Simulation summary

GW (G0W0@r²SCAN) run on ordered Ga₁.₅Al₀.₅O₃ in #148 finished: theoretical band gap = 6.1 eV [experiment: Ga1.5Al0.5O3 (alloy, monoclinic beta, C2/m): band gap = 5.15 eV (film, XPS energy loss onset)]
HSE06 run on NbNa₃OF₆ in #19 finished: theoretical band gap = 7.2 eV
HSE06 run on Pb₂AgNaCl₆ in #146 finished: theoretical band gap = 4.7 eV
HSE06 run on IrRhSr₂O₆ in #12 finished: theoretical band gap = 0.0 eV
r²SCAN run on Ga₇Mg₂ in #162 finished: theoretical band gap = 0.0 eV
HSE06 run on Sc₂MnS₄ in #12 finished: theoretical band gap = 2.1 eV
r²SCAN+U+rVV10 run on C4H8K2N4NiO10 in P21/c finished: theoretical band gap = 2.6 eV
HSE06 run on KCa₂(HPO₄)(H₂PO₄)₃·2H₂O in #1 finished: theoretical band gap = 7.2 eV
HSE06 run on La₂SiO₅ (lanthanum monosilicate) in #15 finished: theoretical band gap = 6.3 eV [experiment: La2SiO5 (P21/c): optical gap = 4.94 eV (undoped, indirect Tauc plot, diffuse reflectance)]
HSE06 run on MoNaRbO₄ in #11 finished: theoretical band gap = 6.0 eV
HSE06 run on RuAmMgSrO₆ in #7 finished: theoretical band gap = 1.6 eV
HSE06 run on Au₄PdZr in #12 finished: theoretical band gap = 0.0 eV
HSE06 run on NpLi₂Rb₂Se₄ in #12 finished: theoretical band gap = 2.3 eV
HSE06 run on YTm₂HoN₄ in #10 (remark: 4f levels left out) finished: theoretical band gap = 1.0 eV
HSE06 run on VCeCsS₄ in #11 finished: theoretical band gap = 1.6 eV
r²SCAN run on Ni2RuRh in Cm finished: theoretical band gap = 0.0 eV
r²SCAN run on ZnRh₃Sc₂ in #164 finished: theoretical band gap = 0.0 eV
HSE06 run on C₁₆H₄₀CuN₁₄ in #87 finished: theoretical band gap = 2.6 eV
HSE06 run on Tl2CeTmSe4 in P2/m (remark: 4f levels left out) finished: theoretical band gap = 1.8 eV
HSE06 run on In₄Mn₄Se₅S₅ in #8 finished: theoretical band gap = 1.2 eV
r²SCAN run on Ga₅Ca₃ in #63 finished: theoretical band gap = 0.0 eV
HSE06 run on Sn₂IF₃ in #63 finished: theoretical band gap = 3.2 eV
HSE06 run on Y6RhSe5 in C2/m finished: theoretical band gap = 0.0 eV
HSE06 run on NiLa₆Cl₁₁ in #12 finished: theoretical band gap = 0.4 eV
HSE06 run on Hg₅At₂ in #12 finished: theoretical band gap = 0.6 eV
r²SCAN run on MnFe6P4 in P-6m2 finished: theoretical band gap = 0.0 eV
r²SCAN run on La₃Ge₄ in #71 finished: theoretical band gap = 0.0 eV
HSE06 run on Y₇LuO₁₂ in #24 finished: theoretical band gap = 5.6 eV
HSE06 run on TlNO₂ (thallous nitrite) in #152 finished: theoretical band gap = 3.0 eV
HSE06 run on CuDy₂RbS₄ in #63 (remark: 4f levels left out) finished: theoretical band gap = 1.9 eV
r²SCAN+rVV10 run on HgAg₂Cs₃Cl₉ in #164 finished: theoretical band gap = 0.0 eV
HSE06 run on Y₄SiSe₂S in #10 finished: theoretical band gap = 0.0 eV